Computed values

Calculations on TlPt$_2$S$_3$ in No. 164 with HSE06 yield a calculated band gap of 1.8 eV.
With r2SCAN0, we obtain for Hf$_7$Sn$_8$NbF$_{48}$ in No. 139 a calculated band gap of 3.9 eV.
With DD-r2SCANH with spin-orbit coupling, we obtain for orthorhombic zirconium molybdate a calculated band gap of 6.0 eV.
With r2SCANh, we obtain for Li$_4$CaP$_2$ in No. 166 a calculated band gap of 1.9 eV.
With r2SCAN, we obtain for Y$_2$Co$_3$Ru$_3$B$_4$ in No. 10 a calculated band gap of 0.0 eV.
Calculations on La$_2$Pt$_4$In$_3$ in No. 64 with r2SCAN yield a calculated band gap of 0.0 eV.
With HSE06, we obtain for NaGe3P3 in Pmc21 a calculated band gap of 1.8 eV. In experiments on NaGe3P3 (Pmc21), the optical gap is 2.06 eV (at an unstated temperature, by diffuse reflectance).
With DD-r2SCANH with spin-orbit coupling, we obtain for Ba$_7$Bi$_4$O in No. 12 a calculated band gap of 1.4 eV.
With HSEsol, we obtain for K8Ag8Bi7InCl40 in P-1 a calculated band gap of 3.5 eV.
With HSE06, we obtain for PbCd$_2$I$_6$ in No. 148 a calculated band gap of 3.3 eV.
Calculations on CdAlBiTe in R3m with HSE06 yield a calculated band gap of 0.6 eV.
With r2SCAN, we obtain for KMg$_4$Al$_9$Si$_9$O$_{36}$ in No. 1 a calculated band gap of 4.8 eV.